Computed values

CsCl-type RhIn in Pm-3m, -0.8% biaxial strain in the (110) plane by LDA → volume per atom 16 Å^3/atom [expt.: unstrained RhIn (Pm-3m): volume 16.32 Å³/atom (diffraction)]
W3NbCN3 in Pmm2 by PBEsol (remark: without LO-TO splitting) → ω_max(Γ) 673 cm^-1
orthorhombic NiGe, -1% [001] uniaxial strain by r²SCAN → lowest optical-branch frequency at the BZ center (negative for an imaginary mode) 105.5 cm^-1
Al3PSb2 in I-4m2, biaxial ε∥ = +0.5%, (110) plane by TASK → calculated smallest valence-to-conduction band gap at the same k-point 1.809 eV